1. RbMnAs [P4/nmm]: HSE06 hybrid DFT formation energy from the elements -0.65 eV per atom
2. Bi2Ge2TeSe4 [P-3m1]: HSE06+D3 formation energy from the elements -0.29 eV per atom
3. CsLiCr2As2 [P4/nmm]: r²SCAN+rVV10 formation energy from the elements -0.41 eV per atom
4. Sr2LaNbO6 (strontium lanthanum niobium oxide) [Pc]: r2SCAN meta-GGA formation energy from the elements -3.30 eV per atom
5. LiGaI4 [P21/c]: HSE06+D3 formation energy from the elements -0.84 eV per atom
6. SrFeOS [I2_12_12_1]: r2SCAN meta-GGA formation energy from the elements -1.67 eV per atom
7. LaTiSbO6 [C2]: r2SCAN meta-GGA formation energy from the elements -2.84 eV per atom
8. EuAl3B (europium aluminum boride) [Pm-3m]: r2SCAN meta-GGA formation energy from the elements 0.21 eV per atom
9. Cs3Au3Sb2 (cesium gold antimonide) [R-3m]: HSE06 hybrid DFT formation energy from the elements -0.53 eV per atom
10. CrNb2O6 (chromium niobium oxide) [P4_2/mnm]: r²SCAN+U formation energy from the elements -2.80 eV per atom
11. MnSnN2 [Pna21]: r2SCAN meta-GGA formation energy from the elements -0.17 eV per atom
12. cubic perovskite rubidium germanium triiodide: r²SCAN+rVV10 formation energy from the elements -0.85 eV per atom
13. Be2B2O3 [I4_1/amd]: r2SCAN meta-GGA formation energy from the elements -1.94 eV per atom
14. VO(OH) (vanadium(III) oxide hydroxide) [Pmn2_1]: r²SCAN+rVV10 formation energy from the elements -2.10 eV per atom
15. NbOsSb (niobium osmium antimonide) [F-43m]: r2SCAN meta-GGA formation energy from the elements -0.39 eV per atom
16. BaSr2Ag3P3 (barium strontium silver phosphide) [P6_3/mmc]: r2SCAN meta-GGA formation energy from the elements -0.89 eV per atom
17. B2 HfCo: r2SCAN meta-GGA formation energy from the elements -0.41 eV per atom [experiment: formation enthalpy -85.6 kJ/mol, or -0.4436 eV/atom (298 K, direct synthesis calorimetry)]
18. brannerite-type magnesium metavanadate [C2/m]: r²SCAN+U formation energy from the elements -2.54 eV per atom [experiment: formation enthalpy -2208.3 kJ/mol, or -2.5431 eV/atom (298 K)]
19. Sr2MnSbO6 [I4/m]: r2SCAN meta-GGA formation energy from the elements -2.48 eV per atom
20. Hf3Zr2BeSb3 (hafnium zirconium beryllium antimonide) [P6_3/mcm]: r²SCAN+rVV10 formation energy from the elements -0.68 eV per atom
21. AgGaCl6 (silver gallium chloride) [P2/c]: r²SCAN+rVV10 formation energy from the elements -0.85 eV per atom
22. NaBiF4 (sodium bismuth tetrafluoride) [P3]: r²SCAN+rVV10 formation energy from the elements -2.81 eV per atom
23. LaAuTe (lanthanum gold telluride) [P-62m]: DFT (PBE) formation energy from the elements -0.97 eV per atom
24. MnSb2F12 [P-1]: DFT (PBE) formation energy from the elements -2.27 eV per atom
25. CsGaS2-mC16: r²SCAN+rVV10 formation energy from the elements -1.26 eV per atom
26. MgWO4 [Imm2]: DFT (PBE) formation energy from the elements -2.40 eV per atom [experiment: MgWO4 (P2/c): formation enthalpy -366.3 kcal/mol (298 K)]
27. intermetallic La4Pt5Bi [Pmmm], non-spin-polarized: DFT (PBE) formation energy from the elements -1.04 eV per atom
28. ordered Na0.5Li0.5BO2 [P2_1/c]: r²SCAN+rVV10 formation energy from the elements -2.50 eV per atom
29. (NH4)2B4O7 [Fdd2]: r²SCAN+rVV10 formation energy from the elements -1.55 eV per atom
30. Cs2Co2O5 (cesium cobalt oxide) [C2/m]: r²SCAN+U formation energy from the elements -1.17 eV per atom
31. KFeI4 [P4/nbm]: r²SCAN+rVV10 formation energy from the elements -0.76 eV per atom
32. UPS [P4/nmm]: r2SCAN meta-GGA formation energy from the elements -1.48 eV per atom